| compound | symmetry | case | method | result | experiment |
|---|---|---|---|---|---|
| KSrFe4As4 | C2/m | - | PBE | density of states within about 0.2 eV of the Fermi energy 0.802 states/eV per atom | - |
| theta-Al2Cu | I4/mcm | - | MACE-MPA-0 (machine-learned potential) | volume per atom 14.9 Å³/atom | volume 14.96 Å³/atom (diffraction) |
| CaHg₂Bi₂ | P3̄m1 | - | PET-OMAD-S (machine-learned potential) | E_f -0.31 eV/atom | - |
| Ba2AgSb | Fm-3m | - | optB88-vdW | volume per atom 36.9 Å³/atom | - |
| Mg₃PbF₈ | Pm3̄m | - | BLYP | volume per atom 12.6 Å³/atom | - |
| InGaAl₄N₆ | P3m1 | +0.8% biaxial strain in the (11-20) plane | PBEsol | a-axis length 3.201 Å; c lattice constant 15.69 Å; ρ 4.522 g/cm3; mean nearest-neighbor separation 1.922 Å; minimum distance from Al to its nearest neighbors 1.883 Å; maximum distance from Al to its first-shell neighbors 1.938 Å | - |
| ordered Al₀.₅In₀.₅N | R3m | +1% biaxial strain in the (0001) plane | HSE06@PBE | calculated smallest valence-to-conduction band gap at the same k-point 1.905 eV | Al0.5In0.5N (alloy, wurtzite, P63mc): optical gap 2.56 eV (film, sputtered on sapphire, degenerate n-type 10^20-10^21 cm-3, Burstein-Moss shifted) |
| wurtzite InAs | - | - | PBEsol+D3(BJ) | volume per atom 27.9 Å³/atom | InAs (F-43m): volume 27.79 Å³/atom (diffraction) |
| KPb₂Br₅ | I4/mcm | - | PBEsol | lowest q = 0 optical phonon frequency ν_opt (minus sign if imaginary) 31.99 cm^-1 | - |
| ZnSe | P4/nmm | - | PBE+D3(BJ) | E − EZB 166.5 meV per atom | - |
| Rh5Ga2As | Pbam | +1.5% biaxial strain in the (100) plane, other dimensions held | PBEsol | density of states within about 0.4 eV of the Fermi energy 0.556 states/eV per atom; mean in-plane stress σ∥ (positive = tensile) 7.044 GPa | - |
| Sc2InN3 | P-3m1 | +3.6% shear strain between [0001] and [1-100] | PBEsol | harmonic mean of the directional hole effective masses 0.413 m0 | - |